Simulation summary

[HSE06@PBE] tetragonal Bi2OS2 in P4/nmm, #129, isolated sheet, layer count 1: calculated energy gap = 1.3 eV; vs expt.: bulk Bi2OS2 (tetragonal layered, CeOBiS2 type, P4/nmm): band gap = 0.99 eV (powder, diffuse reflectance)
[GGA-PBE] chalcopyrite LiInTe2(110) slab, film thickness 11.5 Å: electron affinity (EA) = 4.0 eV
[r²SCAN] phi-AgIn2(101) slab in I4/mcm, #140, film thickness 11.1 Å (remark: doubtful: it includes the strain energy of another functional's geometry): surface energy σ = 0.5 J/m^2
[LDA] orthorhombic GaAlAsP in I2_12_12_1, #24: ΘD (elastic) = 408.0 K
[PBEsol+D3(BJ)] rhombohedral ZnCdC2O6 in R-3, #148, neutral C vacancy (V_{C}), 40-atom supercell, elemental reference states (remark: doubtful: it includes the strain energy of another functional's geometry): ΔEf = 9.7 eV
[LDA] rutile TiO2(110) slab in P4_2/mnm, #136, film thickness 9.6 Å: valence band maximum below the vacuum level = 7.7 eV; vs expt.: ionisation energy = 8.2 eV ((110) face)
[HSE] chalcopyrite AgAlSe2(110) slab, film thickness 10.7 Å: calculated energy gap = 2.6 eV; vs expt.: bulk AgAlSe2 (chalcopyrite, I-42d): band gap = 2.55 eV
[LDA] α-PbF2 in Pnma, (001) surface, 7.6 Å film: valence band maximum below the vacuum level = 6.5 eV
[GGA-PBE] tetragonal FeCl2(100) slab in P4_2/mnm, #136, film thickness 5.9 Å (remark: not the ground state): work function φ = 5.5 eV
[PBE+D4] rhombohedral Sb2SeTe2 in R3m, #160, isolated sheet, layer count 1: ΔHf = -0.1 eV/atom
[GGA-PBE] hexagonal ordered Ta0.5Nb0.5P in P-6m2, #187: volume = 16 Å^3/atom
[PET-OMat-S (machine-learned potential)] trigonal InAlNSb in P3m1, #156, neutral H at an interstitial site (H_{i}), 36-atom supercell, elemental reference states: ΔEf = -0.2 eV
[RPBE] MoSi2-type Ti2Zn(110) slab, film thickness 8.5 Å (remark: doubtful: it includes the strain energy of another functional's geometry): surface energy σ = 2.0 J/m^2
[GGA-PBE] rhombohedral Zr3Te2S in R32, #155: ΔHf = -1.0 eV/atom
[optB86b-vdW] orthorhombic IrPtGeSi in Pmn2_1, #31 (remark: doubtful: it includes the strain energy of another functional's geometry): ΔHf = -0.5 eV/atom
[GGA-PBE] tetragonal SiC in I-4m2, #119, Sb atom occupying a Si lattice site (Sb_{Si}), +0.5% (001) epitaxial strain, dopant fraction 1/16 (remark: doubtful): energy of substitution = 4.0 eV
[GGA-PBE] β-Sn3N4: volume = 17 Å^3/atom
[GGA-PBE] cubic Zr4C3N in Pm-3m, #221: DOS within ~0.4 eV of EF = 0.215 states/eV per atom
[GGA-PBEsol] hexagonal NaMo3Se3 in P6_3/m, #176: volume = 20 Å^3/atom
[WC] LiCoF4 in P21/c, (010) surface, 7.2 Å film (remark: not the ground state): net magnetization = 0.6 μ_B/atom
[PET-MAD-S 1.6 (machine-learned potential)] chalcopyrite CuAlS2 in I-42d, (110) surface, 9.4 Å film: surface energy σ = 0.6 J/m^2
[GGA-PBE] tetragonal Hf3ZrSi4S4 in I4mm, #107: mass density = 7.114 g/cm3, average nearest-neighbor distance ⟨dNN⟩ = 2.603 Å, a-axis lattice constant = 4.993 Å, c lattice constant = 16.24 Å, average nearest-neighbor distance around Zr (CN = 9) = 2.748 Å, average nearest-neighbor distance around Hf (CN = 9) = 2.742 Å
[EAM (force field)] L10 NiFe in P4/mmm, #123: volume = 11 Å^3/atom; vs expt.: volume = 11.49 Å³/atom (diffraction)
[r²SCAN] monoclinic ZrTiGe2Si2 in C2, #5, Al atom occupying a Si lattice site (Al_{Si}) (10-fold site), doped with 12.5% aluminum: DOS within ~0.4 eV of EF = 0.360 states/eV per atom